First-principles data

[DFT-PBE] Al9Ir2 (space group P21/c, monoclinic): cell volume per atom = 16 A^3/atom [lab value: volume = 16.23 Å³/atom (diffraction)]